First-principles data

SevenNet-l3i5 (machine-learned potential) gives ReFeB2 [Amm2, orthorhombic] (remark: without LO-TO splitting) a highest Γ-point phonon frequency of 625 1/cm.

As measured, TaPt2 (Cmcm) has a volume of 15.90 Å³/atom (diffraction). optB88-vdW gives TaPt2 [Cmcm, orthorhombic] a cell volume per atom of 16.4 A^3/atom.

PET-OMat-S (machine-learned potential) gives BaMg [Imma, orthorhombic] a cell volume per atom of 40.3 A^3/atom.

LDA gives half-Heusler NbIrGe [F-43m, cubic] a m_e* of 0.22 m0.